Al6Sb5As (Pm), -3% uniaxial strain along [100] by PBEsol → calculated electronic band gap 0.46 eV
NaLaAg$_2$Zn$_2$ (Cm), uniaxial [010] strain of +1.6% by PBEsol → lattice parameter a 10.34 Å, lattice parameter b 4.738 Å, lattice constant c 7.233 Å, theoretical density 6.572 g/cm³, mean nearest-neighbour distance 2.762 Å, smallest first-neighbour distance of lanthanum 3.069 Å
Y$_2$GeTiO$_6$ (R32) by PW91 → m$_e$* 3.81 m_0
LuNbO4 (Cmmm) by PBE → V/N 13.1 Å³ per atom
W$_3$Se$_5$S, free-standing 2D crystal, ε$_{biax}$ = +1% in plane by WC → calculated direct band gap 1.610 eV
Ga$_4$PAs$_3$ (Cm) by AM05 → hole conductivity effective mass (directional harmonic mean) 0.069 m_0
Ti$_3$VWC$_5$ (R3m) by SCAN (remark: doubtful: it includes the strain energy of another functional's geometry) → ΔH$_f$ -0.72 eV per atom
Pd5PtGeSi2 (Amm2) by PBE → V/N 15.0 Å³ per atom
L12 Pd3Sn (Pm-3m) by rev-vdW-DF2 → V/N 16.1 Å³ per atom [experimental value: volume 15.61 Å³/atom (diffraction)]
YPtSb (F-43m), -1% biaxial strain in the (001) plane by PET-OMat-S (machine-learned potential) (remark: without LO-TO splitting) → maximum zone-center phonon frequency (no LO-TO splitting) 182 cm⁻¹
InScAsI (P$\bar{6}$m2), at 3 GPa by r2SCAN+rVV10 → density of states within about 0.2 eV of the Fermi energy 0.487 states/eV per atom
Th$_2$InH$_4$ (I4/mcm) by MACE-MPA-0 (machine-learned potential) → V/N 14.2 Å³ per atom
Li$_2$AuSb (F$\bar{4}$3m) by r2SCAN+D4 → density of states within about 0.2 eV of the Fermi energy 0.049 states/eV per atom
Ba3Zr2SnO9 (P4/mmm) by vdW-DF2 → ΔH$_f$ -3.38 eV per atom
SrNaIn$_2$ (Fm$\bar{3}$m), uniaxial [110] strain of -2.4% by PET-OMat-S (machine-learned potential) → V/N 30.1 Å³ per atom
Ta$_2$Nb$_2$MoRuN$_6$ (P$\bar{6}$) by SevenNet-0 (machine-learned potential) → softest optical mode frequency at q = 0 (negative if unstable) -73.41 cm⁻¹
AgBiCr2O8 (I-4), +1.8% shear strain between [100] and [001] by PBEsol → strain energy E$_s$ 0.352 meV per atom, shear stress 0.512 GPa
α-SnO by PBEsol+D3(BJ) (remark: without LO-TO splitting) → maximum zone-center phonon frequency (no LO-TO splitting) 478 cm⁻¹
TlGaPAs (P3m1), +2% uniaxial strain along [0001] by MACE-MPA-0 (machine-learned potential) → strain energy E$_s$ 2.575 meV per atom, longitudinal stress in uniaxial tension (+) or compression (−) 1.601 GPa
Ga$_2$TeS (R$\bar{3}$m) by PET-OMat-S (machine-learned potential) → V/N 22.3 Å³ per atom
AuVO$_2$ (R$\bar{3}$m), opposite spins on successive (0001) layers by LDA → density of states within about 0.4 eV of the Fermi energy 0.521 states/eV per atom, largest local magnetic moment (spin contribution) 0.902 μ_B
BiInH$_6$ (I4/mmm) by MACE-MPA-0 (machine-learned potential) → V/N 16.4 Å³ per atom
CoNiCu (C2) by AM05 → net spin moment 0.72 μB/atom
MnP-type PtSi, ε$_{biax}$ = -3.6% in the (001) plane by PBEsol → density of states within about 0.2 eV of the Fermi energy 0.265 states/eV per atom, strain energy E$_s$ 36.93 meV per atom, average in-plane stress (σ$_{xx}$ + σ$_{yy}$)/2 (tensile > 0) -11.15 GPa
Co (Im-3m) by PBEsol → net spin moment 1.69 μB/atom [experimental value: saturation moment per atom 1.41 μB (bcc)]
Li$_2$GaVO$_4$ (C2/m) by PET-OMat-S (machine-learned potential) → V/N 9.4 Å³ per atom
Ni$_2$CuSn (F$\bar{4}$3m), at 2 GPa by PBEsol → calculated electronic band gap 0.00 eV
tetragonal chalcocite (Cu$_2$S), +1% [110] uniaxial strain, lateral dimensions fixed by r2SCAN → m$_e$* 0.28 m_0
HfZrVSe$_6$, free-standing 2D crystal, ε$_{biax}$ = +0.5% in plane by PBEsol → calculated electronic band gap 0.00 eV
LuScSi$_2$S$_7$ (C2), at 8 GPa by r2SCANh → calculated electronic band gap 2.59 eV
Hg$_6$S$_5$Se (P3m1) by PET-MAD-S 1.6 (machine-learned potential) → V/N 26.7 Å³ per atom
GeSc$_2$S$_4$ (I$\bar{4}$m2) by MACE-MPA-0 (machine-learned potential) → V/N 20.9 Å³ per atom